Simulation summary

LAK run on PdIn2 [Fm-3m, #225] finished: density of states within about 0.2 eV of the Fermi level = 0.391 states/eV per atom, mean Fermi velocity = 11.63 10⁵ m/s
rMS-RPBEl run on CaCuBN [P4/nmm, #129] (remark: doubtful: it includes the strain energy of another functional's geometry) finished: formation energy = -0.6 eV/atom
r2SCAN run on InCuSnS3 [P21/m, #11] finished: formation energy = -0.5 eV/atom
HSE06 run on MgHfN2 [I41/amd, #141] finished: volume = 11 Å³/atom
r2SCAN run on InS [Pnnm, #58], +0.5% biaxial strain in the (100) plane finished: energy relative to the unstrained cell = 0.240 meV/atom, mean in-plane stress, positive in tension = 0.278 GPa
HSE06 run on ordered GaP0.25As0.75 [P-4m2, #115] finished: theoretical smallest direct gap = 1.716 eV; vs lab value: GaP0.25As0.75 (alloy, F-43m): band gap 1.72 eV (film, photoluminescence)
LDA run on TaP [Pnma, #62] finished: theoretical band gap = 0.0 eV; vs lab value: TaP (I41md): band gap 0 eV (metallic, no gap)
HSE06+BSE run on CaNbNO2 [P4mm] finished: binding energy of the lowest direct exciton = 0.560 eV, energy of the lowest bright exciton = 2.860 eV, refractive index at 589 nm with excitons = 2.257
PBEsol run on Ni2SnSb [R-3m, #166] finished: lowest optical phonon at the zone centre (negative if imaginary) = 106.0 cm⁻¹
r2SCAN run on TiB2 [I41/amd, #141] finished: theoretical band gap = 0.0 eV; vs lab value: TiB2 (P6/mmm): band gap 0 eV (a metal, no gap)
HSE06 run on CaPt3Cu2 [P6/mmm, #191] finished: theoretical band gap = 0.0 eV
HSE06 run on hexagonal diamond Si, -0.75% biaxial strain in the (0001) plane finished: theoretical band gap = 1.0 eV; vs lab value: unstrained Si (4-layer polytype, P63/mmc): band gap 1.2 eV (optical transmission)
AM05 run on FeSb2 [I4/mcm, #140] finished: theoretical band gap = 0.0 eV; vs lab value: FeSb2 (marcasite, Pnnm): band gap 0.03 eV (single crystal, electrical resistivity)
HSE06 run on CaPt3B2 [P6/mmm, #191] finished: theoretical band gap = 0.0 eV
r2SCAN run on CoPd3 [P4/mmm, #123], +1% biaxial strain in the (001) plane finished: lowest optical phonon at the zone centre (negative if imaginary) = 97.73 cm⁻¹
HSE06 run on Y2La2ON3 [Pm, #6] finished: theoretical band gap = 0.0 eV